Simulation summary

r2SCAN+U predicts that CuNi₂O₃ (space group Ama2) has a formation energy of -1.1 eV/atom.

r2SCAN+D4 gives Sb (space group Imma) a volume of 31 Å³/atom. In the lab, Sb (R-3m) shows a volume of 29.96 Å³/atom (4 K, diffraction).

r²SCAN predicts that KSrHfNbO₆ (space group F4̄3m) has a formation energy of -3.2 eV/atom.

r2SCAN+U predicts that Cr₂Mo₄O₉ (space group Pbcn) has a magnetic moment of 0.0 μB/atom.

r²SCAN predicts that TiNiGe (space group P6₃mc) has a bulk modulus of 158 GPa.

r²SCAN predicts that Cd3Ti5N4 (space group P63/mmc) has a shear modulus of 89.5 GPa and a Young's modulus of 223 GPa.

r2SCAN+U predicts that Cu₃Co₉O₁₆ (space group P4̄m2) has a bulk modulus of 213 GPa.

a photovoltaic cell's simulation (drift-diffusion, with HSE06's gap and AMSET on r2SCAN's bands) predicts that Zn2Ga2Al2As4SeS (space group P3m1) (light: 638, lifetime: 1, gap: HSE06, bands: semilocal) has a cell efficiency under the laser at 638 nm of 55.2 %, an open-circuit voltage under the laser at 638 nm of 1.42 V, a short-circuit current per watt under the laser at 638 nm of 488 mA/W and a fill factor under the laser at 638 nm of 80 %.